Simulation summary

Bi2FeGaO6 (P1) by HSE -> calculated electronic band gap 3.25 eV
thortveitite-type In2Ge2O7 (C2/m) by GW (G0W0 from r2SCAN) -> calculated electronic band gap 4.49 eV [experiment: band gap 4.43 eV]
Sc4FeAl3 (P4/mmm) by r²SCAN -> calculated electronic band gap 0.00 eV
Zn2In2O5 (R3m) by GW (G0W0 from HSE06) -> calculated electronic band gap 3.21 eV [experiment: Zn2In2O5 (phase not stated): band gap 2.8 eV (n-type conducting)]
Ti2AlC MAX phase (P63/mmc) by r²SCAN -> calculated electronic band gap 0.00 eV [experiment: band gap 0 eV (MAX phase, a metal, no gap)]
CaZn2P2 (P-3m1) by LAK -> calculated electronic band gap 1.48 eV
Ra2GeS4 (Pnma) by HSE -> calculated electronic band gap 3.53 eV
Li4CaSb2 (R-3m) by r2SCAN+rVV10 -> calculated electronic band gap 1.06 eV
K2BaF4 (I41/amd) by HSE -> calculated electronic band gap 8.06 eV
PdSe4S2I2 (P-1) by optB86b-vdW -> calculated electronic band gap 0.47 eV
BaCuTeF (P21/m) by r2SCAN+rVV10 -> calculated electronic band gap 1.32 eV [experiment: BaCuTeF (P4/nmm): band gap 2.3 eV]
Er2Co2Al (Immm) by r²SCAN (remark: 4f levels left out) -> calculated electronic band gap 0.00 eV
Ta2SbO6F (Imma), start: HSE06 by GW (G0W0 from HSE06) -> calculated electronic band gap 4.10 eV
BaLaAuS3 (Cmcm) by DD-r2SCANH with spin-orbit coupling -> calculated electronic band gap 2.89 eV
scheelite-type YVO4 by HSE -> calculated electronic band gap 4.40 eV [experiment: YVO4 (I41/amd): band gap 3.78 eV (optical absorption)]
ordered Cd0.75Zn0.25Se (P-43m) by G0W0 with spin-orbit coupling -> calculated electronic band gap 1.77 eV
spinel ZnGa2O4 (Fd-3m) by HSE -> calculated electronic band gap 4.40 eV
Y3NiGaS7 (P63) by r²SCAN -> calculated electronic band gap 1.60 eV
Cu2InAlS4 (I-4) by HSE -> calculated electronic band gap 2.07 eV
Li2Cd2O3 (R-3m) by HSE -> calculated electronic band gap 2.46 eV
Zr3GeO8 (I-42m) by G0W0 with spin-orbit coupling -> calculated electronic band gap 6.15 eV
Sr2Nb2O7 (Cmc21) by HSEsol -> calculated electronic band gap 4.14 eV [experiment: band gap 3.9 eV (layered perovskite)]
RhSnTe (P21/c) by HSE -> calculated electronic band gap 0.51 eV
CaSeO4 (Pnma) by HSE -> calculated electronic band gap 5.99 eV